Simulation summary

With DFT (PBEsol), we obtain for Sc3InBN5 (Imm2, No. 44) a calculated smallest direct gap of 0.928 eV.

Calculations on Zn3S2Se (I-4m2, No. 119) with hybrid DFT (HSE06) yield a calculated smallest direct gap of 2.952 eV.

Calculations on KSnFI2 (P21/m, No. 11) with GW (G0W0@r2SCAN) yield a calculated smallest direct gap of 4.057 eV.

With DFT (r2SCAN), we obtain for SrLaAgSe3 (Cmcm) a calculated smallest direct gap of 2.197 eV.

With hybrid DFT (HSE06), we obtain for Mg2ZnSSe2 (P3m1) a calculated smallest direct gap of 3.082 eV.

With DD-RSH-CAM, we obtain for cubic rubidium sulfide a calculated smallest direct gap of 4.532 eV.

With DFT (r2SCAN), we obtain for zinc-blende beryllium sulfide (F-43m, No. 216) (-1% biaxial strain in the (111) plane) a calculated smallest direct gap of 6.057 eV.

Calculations on NaMgBO3 (P-1, No. 2) with DFT (PBEsol) yield a calculated smallest direct gap of 4.030 eV.

With LDA (VWN), we obtain for Sr3CaN2F2 (R-3m, No. 166) a calculated smallest direct gap of 1.267 eV.

With r2SCAN0, we obtain for the sodium potassium zinc sulfide NaKZnS2 (P3m1, No. 156) a calculated smallest direct gap of 2.219 eV.

Calculations on SrHfSi2O7 (Cmcm, No. 63) with r2SCAN+D3(BJ) yield a calculated smallest direct gap of 5.429 eV.

With SCAN, we obtain for BiSeO (I4/mmm, No. 139) a calculated smallest direct gap of 0.765 eV.

With DFT (r2SCAN), we obtain for the zinc mercury telluride ZnHgTe2 (P3m1, No. 156) a calculated smallest direct gap of 0.291 eV.

Calculations on Sr3Se2Te (P-3m1, No. 164) with WC yield a calculated smallest direct gap of 2.286 eV.

With hybrid DFT (HSE06), we obtain for the tin silicide SnSi4 (R-3m, No. 166) (on the lattice of GeSi4) (remark: doubtful) a calculated smallest direct gap of 1.010 eV.

With PBE0, we obtain for Mg2Zn2SeTe3 (P-4m2, No. 115) (on the lattice of Cd2Zn2SeTe3) a calculated smallest direct gap of 3.074 eV.

With HISS, we obtain for CsRbAu2Te2Se4 (C2, No. 5) (+1% uniaxial strain along [100], other dimensions held) a calculated smallest direct gap of 2.291 eV.

Calculations on the mercury gallium bromide HgGaBr (P3m1, No. 156) (on the lattice of HgGaCl) with HSE12 yield a calculated smallest direct gap of 1.847 eV.

With DFT (r2SCAN), we obtain for intermetallic Ca2AuBi (Fm-3m, No. 225) a calculated smallest direct gap of 0.223 eV.

Calculations on CsRbCaH4 (I4mm) (+4.5% shear strain between [100] and [001]) with hybrid DFT (HSE06) yield a calculated smallest direct gap of 4.181 eV.

In the lab, unstrained ZnV2O6 (C2/m) shows a smallest direct gap of 2.6 eV (powder, diffuse reflectance). With hybrid DFT (HSE06), we obtain for zinc metavanadate (ZnV2O6) (C2, No. 5) (-0.75% biaxial strain in the (100) plane) a calculated smallest direct gap of 4.163 eV.

With PBE0-1/3+SOC, we obtain for MgBe2SeS2 (Cc, No. 9) (+2.4% uniaxial strain along [001]) a calculated smallest direct gap of 5.246 eV, an energy relative to the unstrained cell of 3.320 meV/atom and a uniaxial stress, positive in tension of 2.517 GPa.

Calculations on CsHSe (Pm, No. 6) with AK13 yield a calculated smallest direct gap of 3.719 eV.

With DD-RSH-CAM, we obtain for AgMn2InTe4 (I-42m) a calculated smallest direct gap of 2.143 eV and a largest spin moment on one atom of 4.724 μB.